Calculated properties

(100) YAuO surface (space group P4/nmm), 5.7 Å thin film
functional: r2SCAN
ionization energy: 3.74 eV

(110) Ru2PtNiAl4 surface (space group P4mm), 10.6 Å thin film
functional: LDA
density of states within about 0.2 eV of the Fermi level: 0.524 states/eV per atom

CdZn7S6Se2 (space group P1), Vac_S (q = 0) center (site 1 of 6), 32-atom supercell, referenced to the pure elements
functional: AM05
remark: doubtful: it includes the strain energy of another functional's geometry
formation energy: 3.24 eV

PdZn5 (space group Cmmm)
functional: PBEsol
volume: 13.7 Å³/atom

Rb2CuAuO4 (space group Amm2)
functional: SCAN0
theoretical band gap: 3.42 eV

AuHgS (space group C2/m)
functional: r2SCAN
remark: doubtful
hole mass (harmonic mean over directions): 0.400 m_e

Ag3In5Sn (space group Cm), Vac_Ag (q = 0) center (next to 2 Ag, 6 In and 2 Sn), 27-atom supercell, referenced to the pure elements
functional: HSE06
remark: doubtful: it includes the strain energy of another functional's geometry
formation energy: 0.11 eV

KTi3O6 (space group P21/m)
functional: HSE06
theoretical band gap: 0.00 eV

(100) Ag3Cu surface (space group P4/nmm), 4.3 Å thin film
functional: HSE06
remark: doubtful: it includes the strain energy of another functional's geometry
surface energy: 0.99 J/m2

CaCuAs (space group P31m), Co_Cu center, 1/9 substitution
functional: HSE06
theoretical gap between filled and empty levels: 0.036 eV
net spin moment of the cell: 2 μB
largest spin moment on one atom: 1.929 μB

Ca2PdZn4Si3 (space group P-4m2), Au substituting for Zn (site 3 of 3), 1 in 12
functional: WC
remark: doubtful: it includes the strain energy of another functional's geometry
substitution energy: -0.13 eV

HfIr3B4 (space group P-3), neutral Ir vacancy, 48-atom cell
functional: PBEsol
density of states within about 0.4 eV of the Fermi level: 0.242 states/eV per atom

Ba2SrV2O8 (space group R-3m)
functional: HSE06
theoretical widest gap near the Fermi level: 5.449 eV
theoretical gap between filled and empty levels: 5.449 eV

V2MoFe (space group Fm-3m), (110) surface, 4.1 Å film
functional: HISS+SOC
density of states within about 0.2 eV of the Fermi level: 0.739 states/eV per atom

stishovite (SiO2)
functional: MACE-MPA-0 (machine-learned potential)
volume: 8.1 Å³/atom
measured: volume 7.77 Å³/atom (300 K, diffraction)

MgLaGa2Al (space group I-4m2)
functional: MACE-MPA-0 (machine-learned potential)
remark: without LO-TO splitting
highest zone-center phonon frequency: 258 cm-1